According to PBEsol, ditantalum silicide (space group I4/mcm) has a volume of 15.8 Å3/atom. According to SCAN+rVV10, Nb2WB6 (space group R-3m) has a volume of 9.0 Å3/atom. According to HSE06, Rh<sub>3</sub>PtGa<sub>2</sub> (space group P2/m) ((001) in-plane biaxial strain of +2%) has a volume of 14.2 Å3/atom. At the HSE06 level, LuSc3In4 (space group I4/mmm) shows a volume of 23.0 Å3/atom. At the MACE-MPA-0 (machine-learned potential) level, ordered Ge<sub>0.25</sub>Sn<sub>0.125</sub>Si<sub>0.625</sub> (space group Cm) shows a volume of 24.0 Å3/atom. As measured, unstrained RhIn (Pm-3m) has a volume of 16.32 Å³/atom (diffraction). At the PET-OMat-S (machine-learned potential) level, CsCl-type RhIn ((110) in-plane biaxial strain of -1.6%) shows a volume of 16.7 Å3/atom. According to PBE0, hafnium diselenide (space group Fddd) has a volume of 26.2 Å3/atom. At the r²SCAN level, Ti6PdSb2 (space group P-62m) shows a volume of 18.0 Å3/atom. At the r²SCAN level, Li<sub>2</sub>MgH<sub>4</sub> (space group I4/mmm) shows a volume of 10.2 Å3/atom. At the LDA level, In4Bi (space group P-3m1) (+0.8% uniaxial strain along [1-100]) shows a volume of 26.3 Å3/atom. According to OFR2, BaRuAs (space group P4/nmm) has a volume of 28.2 Å3/atom. According to LDA, ordered ScTe<sub>0.5</sub>Se<sub>1.5</sub> (space group P1) ((010) in-plane biaxial strain of -1.5%) has a volume of 23.6 Å3/atom. At the LDA level, TiPtS<sub>3</sub>Se (space group P3m1) ((0001) in-plane biaxial strain of +0.8%) shows a volume of 18.4 Å3/atom. At the MS1 level, WSi (space group P213) shows a volume of 14.2 Å3/atom. According to PET-OMAD-S (machine-learned potential), LaInSe<sub>2</sub> (space group P2<sub>1</sub>/m) has a volume of 26.0 Å3/atom. According to r²SCAN, Sn<sub>5</sub>GeSi<sub>3</sub>C (space group Cm) ((001) in-plane biaxial strain of -3%) has a volume of 24.0 Å3/atom. At the r²SCAN level, ZnLi<sub>3</sub> (space group I4/mmm) shows a volume of 16.4 Å3/atom. At the HSE06 level, K2GeBr4 (space group C2/m) shows a volume of 33.1 Å3/atom. At the r2SCAN+SOC level, Ta<sub>3</sub>Ti<sub>3</sub>N<sub>4</sub> (space group P4mm) shows a volume of 11.8 Å3/atom. At the PET-OMAD-S (machine-learned potential) level, Be2CdZn2S5 (space group R3m) shows a volume of 18.1 Å3/atom. At the PBEsol level, Ta<sub>2</sub>Ru (space group P4/mmm) shows a volume of 16.2 Å3/atom. At the r²SCAN level, Cs<sub>2</sub>Ga<sub>2</sub>As<sub>2</sub>O (space group C2/m) shows a volume of 26.7 Å3/atom. According to PBEsol, In5As2Sb3 (space group R3m) (+0.75% biaxial strain in the (11-20) plane) has a volume of 32.3 Å3/atom. At the PET-OMat-S (machine-learned potential) level, ScPdCoIn (space group F-43m) shows a volume of 16.7 Å3/atom.